DFT results

PBEsol gives Nb substituting for Zr (site 2 of 2) in HfZr3O8 [Pmm2] (1 in 6) a lattice constant a of 3.577 Å, a lattice constant b of 7.141 Å, a lattice constant c of 5.148 Å, a mean distance from the doped site to its 4 nearest neighbours of 2.002 Å and a change in volume per atom of -0.582 %.

PBE predicts that O substituting for N (next to 1 C) in Y2CN3Br [Cmmm] (16.7% O) has a lattice constant a of 9.381 Å, a lattice constant b of 13.61 Å, a lattice constant c of 3.742 Å, a mean distance from the doped site to its nearest neighbour of 1.216 Å and a change in volume per atom of 4.415 %.

r²SCAN+D3(BJ) gives As substituting for Te (next to 3 Ta) in TaWSe2Te2 [P3m1] (1 in 8) a lattice constant a of 3.479 Å, a lattice constant c of 13.47 Å, a mean distance from the doped site to its 3 nearest neighbours of 2.577 Å and a change in volume per atom of -1.229 %.

PBE predicts that the point defect $\mathrm{Mg_{Zn}}$ in SrZn$_{2}$Sb$_{2}$ [P-3m1] (sublattice concentration 1/12) has a lattice constant a of 4.581 Å, a lattice constant c of 7.757 Å, a mean distance from the doped site to its 4 nearest neighbours of 2.839 Å and a change in volume per atom of 0.789 %.

PBE predicts that ordered GaAs$_{0.5}$Sb$_{0.5}$ [Pmm2] has a lattice constant a of 4.237 Å, a lattice constant b of 12.75 Å and a lattice constant c of 5.952 Å.

PBEsol predicts that Cl substituting for O in MgZnO2 [R-3m] (under +2.4% of biaxial strain in the (0001) plane ({111} on the underlying cubic axes), 1 in 14) has a lattice constant a of 3.079 Å, a lattice constant c of 14.96 Å, a mean distance from the doped site to its 6 nearest neighbours of 2.420 Å and a change in volume per atom of 3.887 %.

r2SCAN gives chalcopyrite zinc germanium arsenide a lattice constant a of 5.674 Å, a lattice constant c of 11.21 Å, a density of 5.299 g/cm³, a mean distance to the nearest neighbour of 2.445 Å and a mean distance from As to its 4 nearest neighbours of 2.447 Å. In the lab, it shows a = 5.67 Å (chalcopyrite, X-ray diffraction) and a density of 5.32 g/cm³ (chalcopyrite).

PBEsol predicts that CrCoCu [Imm2] has a lattice constant a of 2.479 Å, a lattice constant b of 3.496 Å, a lattice constant c of 7.402 Å, a density of 9.033 g/cm³, a mean distance to the nearest neighbour of 2.431 Å and a shortest distance between two atoms of 2.425 Å.

r2SCAN gives 1H-CaAlSi a lattice constant a of 4.189 Å and a lattice constant c of 4.411 Å. Measurements on it find a = 4.196, c = 4.414 Å (hexagonal 1H, flat AlSi planes, single crystal, synchrotron x-ray and neutron diffraction).

PBEsol predicts that Cs$_{2}$PdF$_{6}$ [Fm-3m] has a lattice constant a of 8.941 Å, a density of 4.519 g/cm³, a mean distance to the nearest neighbour of 2.200 Å and a shortest distance between two atoms of 1.921 Å. As measured, it has a = 9 Å (cubic, X-ray powder diffraction).

LDA predicts that the point defect $\mathrm{S_{Br}}$ in antifluorite potassium hexabromoplatinate(IV) (sublattice concentration 1/24) has a lattice constant a of 9.964 Å, a mean distance from the doped site to its nearest neighbour of 2.278 Å and a change in volume per atom of -0.831 %.

PBEsol predicts that PtCuAl$_{4}$ [I422] has a lattice constant a of 6.096 Å and a lattice constant c of 4.946 Å.

r2SCAN predicts that the point defect $\mathrm{Zn_{In}}$ (site 2 of 3) in In$_{5}$AlAs$_{4}$P$_{2}$ [Pmm2] (sublattice concentration 1/10) has a lattice constant a of 4.162 Å, a lattice constant b of 12.55 Å, a lattice constant c of 5.959 Å, a mean distance from the doped site to its 4 nearest neighbours of 2.446 Å and a change in volume per atom of -2.091 %.

PBE predicts that F substituting for O in Mg3O2Se [P-3m1] (1 in 8) has a lattice constant a of 3.371 Å, a lattice constant c of 8.262 Å, a mean distance from the doped site to its 6 nearest neighbours of 2.419 Å and a change in volume per atom of 4.036 %.

PBEsol gives the point defect $\mathrm{Ni_{Li}}$ in LiFeAs (lithium iron arsenide) [P4/nmm] (sublattice concentration 1/8) a lattice constant a of 3.685 Å, a lattice constant c of 6.016 Å, a mean distance from the doped site to its 9 nearest neighbours of 2.635 Å and a change in volume per atom of -3.201 %.

r²SCAN+D3(BJ) gives the point defect $\mathrm{As_{S}}$ (site 2 of 3) in ordered SnS$_{1.5}$Te$_{0.5}$ [P3m1] (sublattice concentration 1/12) a lattice constant a of 3.765 Å, a lattice constant c of 12.06 Å, a mean distance from the doped site to its 3 nearest neighbours of 2.674 Å and a change in volume per atom of -1.540 %.

PBE predicts that the point defect $\mathrm{Fe_{Co}}$ in CoCO$_{3}$ (cobalt carbonate) [R-3c] (sublattice concentration 1/8) has a lattice constant a of 4.692 Å, a lattice constant c of 15.05 Å, a mean distance from the doped site to its 6 nearest neighbours of 2.122 Å and a change in volume per atom of 0.364 %.

PBEsol gives IrGa$_{3}$ [P4$_{2}$/mnm] a lattice constant a of 6.509 Å and a lattice constant c of 6.607 Å. Measurements on it find a = 6.462, c = 6.569 Å (powder XRD).

r2SCAN predicts that MgF2 [P3121] has a lattice constant a of 5.865 Å and a lattice constant c of 6.471 Å.

r2SCAN gives tetragonal strontium hafnate a lattice constant a of 5.733 Å, a lattice constant c of 8.268 Å, a density of 7.678 g/cm³, a mean distance to the nearest neighbour of 2.178 Å and a mean distance from Hf to its 6 nearest neighbours of 2.068 Å. Experiment gives SrHfO3 (perovskite) a density of 7.74 g/cm³ (from unit-cell volume).

PBE+D3(BJ) gives Sn$_{3}$TiS$_{4}$Se$_{4}$ [P3m1] a lattice constant a of 3.689 Å and a lattice constant c of 23.45 Å.

PBEsol gives the point defect $\mathrm{Er_{Sc}}$ (site 2 of 2) in Sc$_{2}$InAlO$_{6}$ [R3] (sublattice concentration 1/8) a lattice constant a of 5.250 Å, a lattice constant c of 14.02 Å, a mean distance from the doped site to its 6 nearest neighbours of 2.237 Å and a change in volume per atom of 1.142 %.

PBE gives ZnSiO3 [C2/m] a lattice constant a of 12.29 Å, a lattice constant b of 2.851 Å, a lattice constant c of 5.816 Å, a density of 4.792 g/cm³, a mean distance to the nearest neighbour of 1.775 Å and a β of the conventional cell of 105.8 °. In the lab, ZnSiO3 (amorphous) shows a density of 3.86 g/cm³ (glass).

r²SCAN+D3(BJ) gives WAsI [Pm] a lattice constant a of 6.242 Å, a lattice constant b of 3.429 Å, a lattice constant c of 13.21 Å and a β of the conventional cell of 90.80 °.